Computed values

At the r²SCAN level, Sb substituting for Nb (3-fold site) in Ta2NbN3 (P3) (1 in 6) shows an a-axis lattice constant of 5.247 angstrom, a unit-cell parameter c of 5.797 angstrom, a mean distance between the dopant and its 3 nearest neighbours of 2.201 angstrom and a relative variation of the volume per atom of 1.097 %.
At the GGA-PBEsol level, hexagonal tungsten bronze-type AlF3 shows an a-axis lattice constant of 6.982 angstrom, a lattice parameter b of 12.05 angstrom and a unit-cell parameter c of 7.160 angstrom. Experimentally, it has a = 6.931, b = 12.002, c = 7.134 Å (diffraction, on the paper's own axes).
According to r²SCAN, Sc substituting for Hf in C14 HfAl2 (P63/mmc) (1 in 12) has an a-axis lattice constant of 5.226 angstrom, a unit-cell parameter c of 8.669 angstrom, a mean distance between the dopant and its 16 nearest neighbours of 3.123 angstrom and a relative variation of the volume per atom of 0.376 %.
According to r²SCAN, Te substituting for As (site 2 of 4) in In5AlP2As4 (Pm) (1 in 8) has an a-axis lattice constant of 7.415 angstrom, a lattice parameter b of 4.248 angstrom, a unit-cell parameter c of 10.43 angstrom, a mean distance between the dopant and its 4 nearest neighbours of 2.861 angstrom and a relative variation of the volume per atom of 3.248 %.
According to GGA-PBE, NaFeN (Cmc21) (under -1% of biaxial strain in the (10-10) plane (on the ordered crystal's own axes)) has an a-axis lattice constant of 2.978 angstrom, a lattice parameter b of 5.243 angstrom and a unit-cell parameter c of 9.773 angstrom.
At the GGA-PBEsol level, substitutional Hf on the Sc site in NaScO2 (R-3m) (+4.5% equibiaxial strain parallel to (0001), Hf doping level 7.69%) shows an a-axis lattice constant of 3.292 angstrom, a unit-cell parameter c of 15.93 angstrom, a mean distance between the dopant and its 6 nearest neighbours of 2.132 angstrom and a relative variation of the volume per atom of 0.231 %.
At the GGA-PBEsol level, white tin (Sn) shows an a-axis lattice constant of 5.818 angstrom, a unit-cell parameter c of 3.168 angstrom, a density ρ of 7.351 g/cm^3, a ⟨dNN⟩ of 3.015 angstrom and a mean Sn–neighbor distance (6 nearest neighbors) of 3.066 angstrom. In experiments on it, a = 5.83, c = 3.182 Å (β-Sn, polycrystal, matrix phase in melt-spun Sn-3.5Ag alloy, X-ray diffraction) and the density is 7.3 g/cm³ (A5, 298 K).
At the GGA-PBE level, substitutional Ag on the Hg site in KHgSb (P-6m2) (1 out of 8) shows an a-axis lattice constant of 4.848 angstrom, a unit-cell parameter c of 5.411 angstrom, a mean distance between the dopant and its 3 nearest neighbours of 2.726 angstrom and a relative variation of the volume per atom of -0.994 %.
At the LDA level, Nb (Im-3m) shows an a-axis lattice constant of 3.246 angstrom. Experimentally, it has a = 3.3 Å (body-centred cubic, 300 K, X-ray diffraction).
According to GGA-PBEsol, substitutional Ag on the Hg site (next to 3 Sb) in K2Hg2BiSb (P-6m2) (1 out of 8) has an a-axis lattice constant of 4.850 angstrom, a unit-cell parameter c of 10.32 angstrom, a mean distance between the dopant and its 3 nearest neighbours of 2.732 angstrom and a relative variation of the volume per atom of -0.020 %.
At the PBE+D3(BJ) level, substitutional P on the S site (next to 3 Zr) in ordered Zr0.5Ti0.5S2 (P-3m1) (1 out of 16) shows an a-axis lattice constant of 3.495 angstrom, a unit-cell parameter c of 11.06 angstrom, a mean distance between the dopant and its 3 nearest neighbours of 2.579 angstrom and a relative variation of the volume per atom of -1.896 %.
According to GGA-PBEsol, Ba2ZrTaO6 (Fm-3m) has an a-axis lattice constant of 8.273 angstrom.
According to r²SCAN, substitutional In on the Sn site (next to 4 Ge) in ordered Sn0.5Ge0.25Si0.25 (P3m1) (1 out of 16) has an a-axis lattice constant of 4.253 angstrom, a unit-cell parameter c of 14.25 angstrom, a mean distance between the dopant and its 4 nearest neighbours of 2.611 angstrom and a relative variation of the volume per atom of -0.255 %.
At the r²SCAN level, KFeSe2 (C2/c) shows an a-axis lattice constant of 7.362 angstrom, a lattice parameter b of 11.78 angstrom and a unit-cell parameter c of 5.666 angstrom.
According to GGA-PBEsol, CuAu-ordered In0.5Ga0.5Sb has an a-axis lattice constant of 4.468 angstrom and a unit-cell parameter c of 6.326 angstrom.
According to GGA-PBEsol, Ga substituting for Zn in ilmenite-type ZnSnO3 (R-3) (1 in 8) has an a-axis lattice constant of 5.329 angstrom, a unit-cell parameter c of 14.03 angstrom, a mean distance between the dopant and its 6 nearest neighbours of 2.060 angstrom and a relative variation of the volume per atom of 0.453 %.
At the GGA-PBE level, substitutional Zn on the Mg site in ilmenite-type MgGeO3 (1 out of 8) shows an a-axis lattice constant of 5.014 angstrom, a unit-cell parameter c of 13.95 angstrom, a mean distance between the dopant and its 6 nearest neighbours of 2.168 angstrom and a relative variation of the volume per atom of 0.299 %.
At the GGA-PBEsol level, MgScSe2I (I-4m2) shows an a-axis lattice constant of 4.262 angstrom and a unit-cell parameter c of 15.91 angstrom.
At the GGA-PBEsol level, substitutional Sn on the Ga site (site 1 of 3) in ordered TiGa0.75Al0.25 (Pmmm) (1 out of 12) shows an a-axis lattice constant of 2.790 angstrom, a lattice parameter b of 5.569 angstrom, a unit-cell parameter c of 7.961 angstrom, a mean distance between the dopant and its 12 nearest neighbours of 2.846 angstrom and a relative variation of the volume per atom of 1.409 %.
According to r²SCAN, Cs4Au7Sn2 (R-3m) has an a-axis lattice constant of 6.931 angstrom, a unit-cell parameter c of 29.68 angstrom, a density ρ of 8.665 g/cm^3, a ⟨dNN⟩ of 2.977 angstrom and a mean Cs–neighbor distance (17 nearest neighbors) of 3.977 angstrom. In the lab, Cs4Au7Sn2 (R-3m) shows a = 6.844, c = 29.233 Å (diffraction).
According to r²SCAN, substitutional Cl on the O site in Al6O (R-3m) (12.5% Cl substitution) has an a-axis lattice constant of 7.357 angstrom, a unit-cell parameter c of 19.16 angstrom, a mean distance between the dopant and its 3 nearest neighbours of 2.707 angstrom and a relative variation of the volume per atom of -0.373 %.
At the PBE+D3(BJ) level, MoSTe (P63mc) shows an a-axis lattice constant of 3.314 angstrom and a unit-cell parameter c of 12.74 angstrom.
At the GGA-PBEsol level, substitutional P on the Se site in Th2N2Se (I4/mmm) (1 out of 5) shows an a-axis lattice constant of 3.970 angstrom, a unit-cell parameter c of 12.44 angstrom, a mean distance between the dopant and its 22 nearest neighbours of 3.694 angstrom and a relative variation of the volume per atom of -1.003 %.
According to GGA-PBEsol, substitutional Cd on the Al site in La2ScAlO6 (R-3) (1 out of 4) has an a-axis lattice constant of 5.609 angstrom, a unit-cell parameter c of 13.58 angstrom, a mean distance between the dopant and its 6 nearest neighbours of 2.148 angstrom and a relative variation of the volume per atom of 3.584 %.